First-principles data

AlIn₂Sb₃ in I4̄m2 was studied in PBEsol, where its lattice constant a equals 4.524 Å, its lattice constant c equals 19.19 Å, its density equals 5.258 g/cm³ and its mean distance to the nearest neighbour equals 2.751 Å.
NbBGe₂ in R3m (external pressure of 10 GPa) was studied in PBEsol, where its lattice constant a equals 3.118 Å, its lattice constant c equals 20.01 Å, its density equals 7.361 g/cm³, its mean distance to the nearest neighbour equals 2.326 Å, its shortest distance from B to its first shell of neighbours equals 2.176 Å and its longest distance from B to its first shell of neighbours equals 2.247 Å.
Within PBE, Zn₄SeTe₃ in P4̄m2 is found to have a computed band gap of 1.2 eV.
Within PBEsol, SnZn3O4 in C2/m is found to have a computed smallest direct gap of 1.434 eV.
MnFe2PtNi8 in Pmmm was studied in LDA, where its volume equals 11 Å³/atom.
In4BP4As in Imm2 was studied in MACE-MPA-0 (machine-learned potential), where its volume equals 24 Å³/atom.
wurtzite CdSe in P6₃mc (uniaxially strained by +2% along [0001]) was studied in PBE, where its lowest optical phonon at the zone centre (negative if imaginary) equals 32.39 cm⁻¹.
A 2D form of Al₂SeS (+2% equibiaxial in-plane strain) was studied in HSE06@PBE, where its computed smallest direct gap equals 3.409 eV.
Within rev-vdW-DF2, Ge₂SiC in P6̄m2 is found to have a mean Fermi velocity of 3.901 10⁵ m/s.
Within PBE0, W₂ZnMgO₈ in P2 is found to have a computed band gap of 5.3 eV.
Within MACE-MPA-0 (machine-learned potential), Li4Au2InSn in R3m (remark: without LO-TO splitting) is found to have a highest zone-center phonon frequency of 331 cm-1.
Within GFN1-xTB (tight binding), hcp Ir in P6₃/mmc ((0001) biaxial strain, ε = -2%) is found to have a volume of 15 Å³/atom. Experimentally, unstrained Ir (Fm-3m) has a volume of 14.15 Å³/atom (diffraction).
Ru₃Ta in Pm3̄m was studied in PBEsol, where its density of states within about 0.2 eV of the Fermi level equals 1.096 states/eV per atom and its mean Fermi velocity equals 4.896 10⁵ m/s.
In₃P₂Sb in Imm2 was studied in MACE-MPA-0 (machine-learned potential), where its elastic Debye temperature equals 229.2 K.
WTi in Cmmm ((010) biaxial strain, ε = -0.8%) was studied in MACE-MPA-0 (machine-learned potential), where its volume equals 16 Å³/atom.
TaLi₂Se₂ in P4̄m2 was studied in SevenNet-0 (machine-learned potential), where its formation energy equals -0.5 eV/atom.
Within revPBE, NbMo2 in P-3m1 is found to have a volume of 17 Å³/atom.
Within PBEsol, Al₂AsSb in P4̄m2 (uniaxially strained by +1% along [110]) is found to have an energy relative to the unstrained cell of 0.503 meV/atom and a uniaxial stress, positive in tension of 0.634 GPa.
CdHgSTe in P3m1 was studied in Stillinger-Weber (force field), where its volume equals 29 Å³/atom.
Within PBE, a 2D form of Ti₄S₄Te₃Se (+4.8% equibiaxial in-plane strain) is found to have a work function of 4.8 eV.
AlCrZnO₄ in Imma was studied in PBE+U, where its net magnetic moment equals 0.0 μB/atom.
Within PBE, a sheet of NbW2S6 (+1.2% uniaxial strain along a shortest lattice vector) is found to have a density of states within about 0.2 eV of the Fermi level of 0.317 states/eV per atom, an energy relative to the unstrained cell of 1.637 meV/atom and a uniaxial stress, positive in tension of 1.452 N/m.
Hf₃CN₂ in P6₃22 ((0001) biaxial strain, ε = +1.6%) was studied in r²SCAN, where its density of states within about 0.4 eV of the Fermi level equals 0.258 states/eV per atom, its energy relative to the unstrained cell equals 12.03 meV/atom and its mean in-plane stress, positive in tension equals 10.15 GPa.
Within PBEsol, BaSrNBr in R3m (-1.2% uniaxial strain along [0001]) is found to have a lattice constant a of 4.001 Å, a lattice constant c of 22.54 Å, a density of 5.083 g/cm³, a mean distance to the nearest neighbour of 2.810 Å, a shortest distance from Br to its first shell of neighbours of 3.177 Å and a longest distance from Br to its first shell of neighbours of 3.436 Å.
Ga₃NPAs in P3m1 was studied in PET-MAD-S 1.6 (machine-learned potential), where its elastic constant C44 equals 46.18 GPa.
Within PBEsol, AlGaNP in P3m1 (remark: without LO-TO splitting) is found to have a highest zone-center phonon frequency of 543 cm-1.
fluorite-type Sn₂Pt was studied in PET-OMAD-S (machine-learned potential), where its bulk modulus equals 93 GPa.
Within MACE-MPA-0 (machine-learned potential), CoCaOS in Cmcm is found to have a volume of 16 Å³/atom.
Within PET-OMat-S (machine-learned potential), Pb₄HgPd in I422 (uniaxially strained by -1% along [001]) is found to have an energy relative to the unstrained cell of 0.736 meV/atom and a uniaxial stress, positive in tension of -0.867 GPa.
SnSiO₄ in P2 was studied in rigid-ion Morse (force field), where its volume equals 15 Å³/atom.
Within r2SCAN+rVV10+SOC, trigonal Te in P3₁21 (external pressure of 8 GPa) (remark: without LO-TO splitting) is found to have a highest zone-center phonon frequency of 138 cm-1. In the lab, Te (trigonal, P3121) at ambient pressure shows a highest zone-centre phonon of 140 cm⁻¹ (300 K, Raman scattering).
Within PBEsol, AsRuO₃ in R3m ((0001) biaxial strain, ε = -1.6%) is found to have a density of states within about 0.2 eV of the Fermi level of 0.622 states/eV per atom, an energy relative to the unstrained cell of 4.121 meV/atom and a mean in-plane stress, positive in tension of -3.195 GPa.